{"formula": "LaCrGe3", "sg": "P6_3/mmc, No. 194", "case": "uniaxial strain ε = +3% along [11-20]", "xc": "vdW-DF-cx", "density of states N(E) averaged over approximately EF ± 0.2 eV [states/eV per atom]": 0.403, "near-EF spin polarization [%]": -29.50, "highest spin moment of any atom [μB]": 1.556, "measured": "unstrained LaCrGe3 (hexagonal BaNiO3-type, P63/mmc): ordered moment = 1.22 μB (for Cr, neutron diffraction)"}
{"formula": "AgSn2", "sg": "P6/mmm, No. 191", "case": "at 4 gigapascals", "xc": "r2SCAN", "density of states N(E) averaged over approximately EF ± 0.2 eV [states/eV per atom]": 0.344}
{"formula": "LiNbNCl", "sg": "P-6m2, No. 187", "case": "at 12 gigapascals", "xc": "PBEsol", "density of states N(E) averaged over approximately EF ± 0.2 eV [states/eV per atom]": 0.496}
{"formula": "TiB", "sg": "Pnma", "case": "+0.5% biaxial strain in the (001) plane", "xc": "LDA", "density of states N(E) averaged over approximately EF ± 0.2 eV [states/eV per atom]": 0.504, "strain-induced change in total energy [meV atom⁻¹]": 0.565, "mean biaxial stress (tension positive) [GPa]": 2.811}
{"formula": "CoPdGe2", "sg": "P2_1, No. 4", "xc": "PBEsol", "density of states N(E) averaged over approximately EF ± 0.2 eV [states/eV per atom]": 0.511}
{"formula": "IrPtGeSi", "sg": "P21/m", "case": "-4.5% uniaxial strain along [010]", "xc": "MS2", "density of states N(E) averaged over approximately EF ± 0.2 eV [states/eV per atom]": 0.198}
{"formula": "ordered Hf0.25Ti0.75Si", "sg": "Pmmm, No. 47", "xc": "PBE", "density of states N(E) averaged over approximately EF ± 0.2 eV [states/eV per atom]": 0.530}
{"formula": "YS", "sg": "Fm-3m", "case": "on the lattice of YSe", "xc": "PBEsol", "density of states N(E) averaged over approximately EF ± 0.2 eV [states/eV per atom]": 0.516, "average Fermi velocity [10⁵ m/s]": 7.837, "intraband plasma frequency ωp (isotropic average) [eV]": 6.261, "direction-averaged ρλ [10⁻¹⁶ Ω m²]": 10.75}
{"formula": "WHfO4", "sg": "Cmmm, No. 65", "case": "under biaxial strain of -2.4% in the (001) plane", "xc": "WC", "density of states N(E) averaged over approximately EF ± 0.2 eV [states/eV per atom]": 0.764}
{"formula": "fcc Ti", "xc": "PBE", "density of states N(E) averaged over approximately EF ± 0.2 eV [states/eV per atom]": 1.716, "average Fermi velocity [10⁵ m/s]": 3.385, "G_VRH [GPa]": 36.95, "VRH-averaged elastic modulus E [GPa]": 99.66, "elastic constant C11 [GPa]": 134.4, "elastic constant C12 [GPa]": 97.41, "measured": "Ti (P63/mmc): shear modulus = 45 GPa (298 K, annealed), Young's modulus = 103 GPa (298 K, wire)"}
{"formula": "CaCuP", "sg": "P6_3/mmc, No. 194", "case": "under biaxial strain of -1.5% in the (0001) plane", "xc": "PBE", "remark": "doubtful", "density of states N(E) averaged over approximately EF ± 0.2 eV [states/eV per atom]": 0.156}
{"formula": "gray antimony (Sb)", "xc": "PBE", "remark": "doubtful", "density of states N(E) averaged over approximately EF ± 0.2 eV [states/eV per atom]": 0.071}
{"formula": "AlP", "sg": "Fm-3m, No. 225", "case": "in the AlAs lattice", "xc": "LDA", "density of states N(E) averaged over approximately EF ± 0.2 eV [states/eV per atom]": 0.405, "average Fermi velocity [10⁵ m/s]": 6.339}
{"formula": "Mg3P", "sg": "Pm-3m, No. 221", "xc": "rSCAN", "density of states N(E) averaged over approximately EF ± 0.2 eV [states/eV per atom]": 0.373}
{"formula": "FeCl2", "case": "two-dimensional (2D) nanosheet, in the FeBr2 lattice", "xc": "MS2", "density of states N(E) averaged over approximately EF ± 0.2 eV [states/eV per atom]": 1.038, "near-EF spin polarization [%]": -100, "highest spin moment of any atom [μB]": 3.517}
{"formula": "CuZnF3", "sg": "Cmcm, No. 63", "case": "at 16 gigapascals", "xc": "PW91", "remark": "doubtful", "density of states N(E) averaged over approximately EF ± 0.2 eV [states/eV per atom]": 0.121}
{"formula": "PbPdO2", "sg": "Imma, No. 74", "case": "uniaxial strain ε = +1.5% along [001]", "xc": "PBE", "remark": "doubtful", "density of states N(E) averaged over approximately EF ± 0.2 eV [states/eV per atom]": 0.058}
{"formula": "ZrTaAl2", "sg": "P4/mmm", "xc": "PBE", "density of states N(E) averaged over approximately EF ± 0.2 eV [states/eV per atom]": 0.590, "average Fermi velocity [10⁵ m/s]": 5.319}
{"formula": "AgPb3", "sg": "Pm-3m, No. 221", "xc": "PBE+D3", "remark": "doubtful: the k-mesh, or the interpolation on it, may be too coarse", "density of states N(E) averaged over approximately EF ± 0.2 eV [states/eV per atom]": 0.492, "average Fermi velocity [10⁵ m/s]": 7.263}
{"formula": "WPtS4", "sg": "P2/m, No. 10", "case": "at 1.5 gigapascals", "xc": "vdW-DF-cx", "density of states N(E) averaged over approximately EF ± 0.2 eV [states/eV per atom]": 0.478}
{"formula": "TiCoGe", "sg": "P-62m", "case": "+1.6% biaxial strain in the (0001) plane", "xc": "PBEsol", "density of states N(E) averaged over approximately EF ± 0.2 eV [states/eV per atom]": 0.828, "near-EF spin polarization [%]": 13.36, "highest spin moment of any atom [μB]": 0.362, "strain-induced change in total energy [meV atom⁻¹]": 3.733, "mean biaxial stress (tension positive) [GPa]": 2.842}
{"formula": "TiTa", "sg": "Cmmm, No. 65", "xc": "LDA", "density of states N(E) averaged over approximately EF ± 0.2 eV [states/eV per atom]": 1.647, "average Fermi velocity [10⁵ m/s]": 3.858}
{"formula": "HfTiN", "sg": "Cmmm, No. 65", "case": "under biaxial strain of +1.5% in the (001) plane", "xc": "PBEsol", "density of states N(E) averaged over approximately EF ± 0.2 eV [states/eV per atom]": 0.457, "strain-induced change in total energy [meV atom⁻¹]": 8.193, "mean biaxial stress (tension positive) [GPa]": 6.462}
{"formula": "CoNi2Si6", "sg": "I4/mmm, No. 139", "case": "uniaxial strain ε = +1% along [100]", "xc": "r2SCAN", "density of states N(E) averaged over approximately EF ± 0.2 eV [states/eV per atom]": 0.151}
{"formula": "rutile WO2", "sg": "P42/mnm", "xc": "r2SCAN", "density of states N(E) averaged over approximately EF ± 0.2 eV [states/eV per atom]": 0.242}
{"formula": "La2Ni2I", "sg": "P-6m2, No. 187", "case": "under biaxial strain of -1.5% in the (11-20) plane", "xc": "PBEsol+SOC", "density of states N(E) averaged over approximately EF ± 0.2 eV [states/eV per atom]": 0.926}
{"formula": "CoAu3AgCd3", "sg": "P4mm, No. 99", "case": "uniaxial ε_[001] = -2.4%, ε⊥ = 0", "xc": "PBEsol", "density of states N(E) averaged over approximately EF ± 0.2 eV [states/eV per atom]": 0.552, "near-EF spin polarization [%]": -48.28, "highest spin moment of any atom [μB]": 1.466}
{"formula": "WHfS4", "sg": "P-6m2", "xc": "r2SCAN", "remark": "doubtful", "density of states N(E) averaged over approximately EF ± 0.2 eV [states/eV per atom]": 0.134}
{"formula": "TeMoO6", "case": "two-dimensional (2D) nanosheet, in the WMoO6 lattice", "xc": "PBEsol", "density of states N(E) averaged over approximately EF ± 0.2 eV [states/eV per atom]": 0.151}
{"formula": "AgIn", "sg": "C2/m", "case": "-2.4% biaxial strain in the (001) plane", "xc": "r2SCAN", "density of states N(E) averaged over approximately EF ± 0.2 eV [states/eV per atom]": 0.288, "average Fermi velocity [10⁵ m/s]": 12.86, "strain-induced change in total energy [meV atom⁻¹]": 9.083, "mean biaxial stress (tension positive) [GPa]": -3.017}
{"formula": "Li2ZnTaO4", "sg": "P-6m2, No. 187", "xc": "r2SCAN", "density of states N(E) averaged over approximately EF ± 0.2 eV [states/eV per atom]": 0.077}
{"formula": "Li2Mg4CoAu", "sg": "R-3m, No. 166", "case": "uniaxial strain ε = +1.2% along [0001]", "xc": "PBEsol", "density of states N(E) averaged over approximately EF ± 0.2 eV [states/eV per atom]": 0.530, "strain-induced change in total energy [meV atom⁻¹]": 0.772, "tension-positive uniaxial stress [GPa]": 1.304}